Calculated properties

O6PbSc2Sn in R3, +6.75% [1-100]/[11-20] shear strain / DFT (PBEsol) (remark: doubtful) / harmonic mean of the directional hole effective masses: 1.978 m_e
AlAs3Ga2 in Imm2, +2% strain applied along the [010] axis / PBE+D4 / theoretical electronic band gap: 0.83 eV
ordered HgS0.5Se0.5 in R-3m / MACE-MPA-0 (machine-learned potential) / c44: 17.77 GPa / Poisson's ratio (Voigt–Reuss–Hill average): 0.362 / longitudinal sound velocity vl (polycrystalline): 3.034 km s⁻¹ / polycrystalline shear wave velocity: 1.411 km s⁻¹ / Debye temperature from elastic wave velocities: 165.7 K
MoSSe3Ta in P3m1 / PBE+D3(BJ) / unit cell dimension a: 3.320 Å / c-axis lattice parameter: 12.51 Å / density ρ: 7.593 g/cm3 / average nearest-neighbor distance ⟨dNN⟩: 2.521 Å
InAlAs2 in Pmn21 / HSE06@PBE / theoretical minimum vertical band gap: 1.351 eV
CNa6Se in P-6m2 / DFT-LDA (remark: doubtful: it includes the strain energy of another functional's geometry) / ΔEf: 0.21 eV/atom
NbW3S8 in P-6m2 / PBE+D3(BJ) / V/N: 17.7 A^3/atom
BiFe2O6Ti in R3 / DFT (PBEsol) / density of electronic states g(E) within roughly 0.2 eV on either side of the Fermi level: 0.778 states/eV per atom / spin polarisation in the vicinity of the Fermi level: 17.93 % / maximum local spin moment: 3.539 μB
ordered CaCd0.5Zn0.5O2 in P4/mmm / SevenNet-l3i5 (machine-learned potential) (remark: without LO-TO splitting) / highest Γ-point phonon frequency: 417 1/cm
ordered CdTe0.5Se0.5 in Cm / r²SCAN+D3(BJ) / theoretical electronic band gap: 0.92 eV
B3InSb4 in R3m / PET-OMAD-S (machine-learned potential) / ΔEf: 0.38 eV/atom
CdRh2Sn in Fm-3m / DFT (PBEsol) (remark: doubtful) / density ρ: 11.24 g/cm3
Sn3Sb4 in P63/m / HSE06 hybrid DFT / theoretical electronic band gap: 0.00 eV
AuNiPdSn in P3m1, (11-20) biaxial strain, ε = -2.4% / DFT (PBE) / density of electronic states g(E) within roughly 0.2 eV on either side of the Fermi level: 0.529 states/eV per atom / Fermi velocity averaged over the Fermi surface: 4.610 10⁵ m/s / strain energy: 5.320 meV per atom / mean in-plane stress (negative in compression): -2.121 GPa
Cu2KSe4Ta in Ama2 / r2SCAN meta-GGA / unit cell dimension a: 7.747 Å / lattice parameter b: 19.12 Å / c-axis lattice parameter: 5.678 Å / density ρ: 5.237 g/cm3 / average nearest-neighbor distance ⟨dNN⟩: 2.553 Å / smallest first-neighbour distance of potassium: 3.454 Å [measured: a = 7.662, b = 18.829, c = 5.66 Å (diffraction, on the paper's own axes)]
ordered Sn0.2Si0.8C in P3m1 / HSE06@PBE / theoretical electronic band gap: 1.81 eV
GeLi2MoO6 in R-3 / MS2 / ΔEf: -2.01 eV/atom
Ba3O4Sn, 2D form, -1% uniaxial strain along the shortest lattice vector / DFT (PBEsol) (remark: doubtful) / ionization potential (IP): 3.54 eV
MgO6Sr2W in Fm-3m / HSE06 hybrid DFT / theoretical electronic band gap: 4.11 eV [measured: MgO6Sr2W (I4/m): optical gap = 3.6 eV (onset of absorption, approximate)]
TaNbP2 in Pc, +1.5% biaxial strain in the (001) plane / DFT (PBEsol) / distance from Nb to its farthest first-shell neighbor: 2.549 Å / relative change in the (001) interplanar spacing: -1.220 %
alpha-Fe / r2SCAN meta-GGA / magnetization M: 2.53 Bohr magnetons per atom [measured: saturation moment per atom = 2.22 μB (bulk)]
cubic Sn3Y, using the YPb3 cell parameters / PET-MAD-S 1.6 (machine-learned potential) / c11: 43.15 GPa / c12: 45.04 GPa / c44: 9.04 GPa
GaInN3Y in Imm2 / HSE06@PBE / theoretical minimum vertical band gap: 1.765 eV
Al2C3Zr5 in R-3m, -1.5% strain applied along the [11-20] axis / optB88-vdW / theoretical electronic band gap: 0.00 eV
Br6FeV, 2D form / DFT (PBEsol) (remark: not the ground state) / work function Φ: 5.74 eV
ordered ZnSnP1.5As0.5 in C2, +2% equibiaxial strain in (010), other strain components zero / HSE06@PBE / theoretical minimum vertical band gap: 1.117 eV
NbO4V in Cmmm, ↑↓↑↓ spin stacking of (010) planes / HSE03 / maximum local spin moment: 1.459 μB
ordered InP0.2As0.8 in I-4m2 / HSE06 hybrid DFT / theoretical electronic band gap: 0.53 eV
Hf3NbO8 in P2/m, +3% strain applied along the [010] axis / DFT-LDA (remark: doubtful) / density of electronic states g(E) within roughly 0.4 eV on either side of the Fermi level: 0.297 states/eV per atom
In3P2As in Imm2 / PET-OMat-S (machine-learned potential) / G_Hill: 29.41 GPa / modulus of elasticity (Hill average): 74.70 GPa / Poisson's ratio (Voigt–Reuss–Hill average): 0.270 / theoretical Vickers hardness (Hv, empirical model): 4.441 GPa / longitudinal sound velocity vl (polycrystalline): 4.387 km s⁻¹ / polycrystalline shear wave velocity: 2.463 km s⁻¹
CuGaLa2Ni8 in P-6m2 / r2SCAN meta-GGA / ΔEf: -0.29 eV/atom
As2Pt2Sr in P4/nmm, (001) biaxial strain, ε = -3% / DFT (PBEsol) / theoretical electronic band gap: 0.00 eV [measured: unstrained As2Pt2Sr (CaBe2Ge2 type, P4/nmm): band gap = 0 eV (a metal, no gap)]